First-principles data

We ran r²SCAN on MnV2Co4Ga (space group I4mm) and found that its V/N is 12 A^3/atom.
We ran PET-OMat-S (machine-learned potential) on AgGaSTe (space group I212121) and found that its V/N is 27 A^3/atom.
Measurements on YVO4 (I41/amd) find a volume of 13.28 Å³/atom (diffraction). We ran r²SCAN on scheelite-type yttrium vanadate and found that its V/N is 12 A^3/atom.
When orthorhombic Cu4Cd2TiSnSe4Te4 (space group No. 38) is calculated with r²SCAN, the V/N is 27 A^3/atom.
We ran GGA-PBEsol on rhombohedral TiNb2Mo4Al (space group No. 166) and found that its V/N is 16 A^3/atom.
When monoclinic PtAuAg2 (space group No. 12) is calculated with PET-MAD-S 1.6 (machine-learned potential), the V/N is 17 A^3/atom.
We ran HSE06 on cubic cesium tetrahydridoborate (space group No. 216) and found that its V/N is 17 A^3/atom.
When ZrFeH (space group Pmma) is calculated with PET-OMat-S (machine-learned potential), the V/N is 12 A^3/atom.